zinc-blende GaSb (F-43m) | GGA-PBEsol (remark: without LO-TO splitting) | top zone-centre optical mode 222 cm-1; vs lab value: highest zone-centre phonon 225.6 cm⁻¹ (zinc blende, Raman scattering)
Bi4Mg4YbBa (C2/m) | SevenNet-0 (machine-learned potential) (remark: without LO-TO splitting) | top zone-centre optical mode 217 cm-1
Co3NiSiSn (P3m1) | SevenNet-0 (machine-learned potential) (remark: without LO-TO splitting) | top zone-centre optical mode 295 cm-1
Al3P2As (Imm2), +2.4% biaxial strain in the (001) plane | DFT-LDA (remark: without LO-TO splitting) | top zone-centre optical mode 424 cm-1
ScInN2 (R-3m), +1.5% uniaxial strain along [0001] | GGA-PBE (remark: without LO-TO splitting) | top zone-centre optical mode 558 cm-1
CuPt-type GaInP2, -3.6% biaxial strain in the (10-10) plane | GFN1-xTB (tight binding) (remark: without LO-TO splitting) | top zone-centre optical mode 379 cm-1; vs lab value: unstrained GaInP2 (alloy, F-43m): highest zone-centre phonon 372 cm⁻¹ (infrared transmission)
Os2ThB2 (Fddd) | GGA-PBEsol (remark: without LO-TO splitting) | top zone-centre optical mode 821 cm-1
vacancy-ordered double perovskite SnCs2I6, -1% biaxial strain in the (110) plane | GGA-PBE (remark: without LO-TO splitting) | top zone-centre optical mode 151 cm-1
GeSc2S4 (I-4m2) | MACE-MPA-0 (machine-learned potential) (remark: without LO-TO splitting) | top zone-centre optical mode 283 cm-1
Ge3Si (C2/m), +3% uniaxial strain along [001] | DFT-LDA (remark: without LO-TO splitting) | top zone-centre optical mode 457 cm-1
MoWSe4 (P-6m2), -2.25% uniaxial strain along [0001] | CHGNet 0.3.0+D3(BJ) (machine-learned potential) (remark: without LO-TO splitting) | top zone-centre optical mode 304 cm-1
ScIn3Cu4O8 (C2/m) | MACE-MPA-0+D3(BJ) (machine-learned potential) (remark: without LO-TO splitting) | top zone-centre optical mode 643 cm-1
hexagonal CdTe, +1% biaxial strain in the (0001) plane | DFT-LDA (remark: without LO-TO splitting) | top zone-centre optical mode 150 cm-1; vs lab value: unstrained CdTe (F-43m): highest zone-centre phonon 141 cm⁻¹ (Raman scattering)
AlTi (P-6m2), +3% biaxial strain in the (0001) plane, other dimensions held | GGA-PBE (remark: without LO-TO splitting) | top zone-centre optical mode 318 cm-1
WPI, ultrathin sheet | PET-OMat-S (machine-learned potential) (remark: without LO-TO splitting) | top zone-centre optical mode 328 cm-1
Na2NiO2 (Immm), +3% uniaxial strain along [100] | r²SCAN (remark: without LO-TO splitting) | top zone-centre optical mode 604 cm-1